Ba3NaMg4 (P4/mmm), on the lattice of Ba3SrMg4; HSE12s; density of states within about 0.2 eV of the Fermi level: 0.758 states/eV per atom
monoclinic tetrathiafulvalene (C₆H₄S₄), P = 0.5 GPa; r2SCAN+D3(BJ); lattice constant a: 7.195 Å; lattice constant b: 3.830 Å; lattice constant c: 13.52 Å; density: 1.855 g/cm³; mean distance to the nearest neighbour: 1.306 Å; shortest distance from C to its first shell of neighbours: 1.079 Å; vs measured: C6H4S4 (P21/c): a = 7.364, b = 4.023, c = 13.922 Å (295 K, X-ray diffraction, on the paper's own axes)